Simulation summary

compound	symmetry	case	functional	volume per atom [Å^3/atom]	experiment
orthorhombic BaSi2	Pnma, No. 62	-	r2SCAN+SOC	30	volume 29.03 Å³/atom (diffraction)
C10H8	P21/c	at 1 GPa	HSE06+D3	9	C10H8 (P21/c) at ambient pressure: volume 10.22 Å³/atom (173 K, diffraction)
intermetallic Co3CuAl3	R3m, No. 160	uniaxial strain ∥ [0001]: +3%	PET-OMat-S (machine-learned potential)	13	-
CuGe2SSe2	Imm2, No. 44	-	GGA-PBEsol	18	-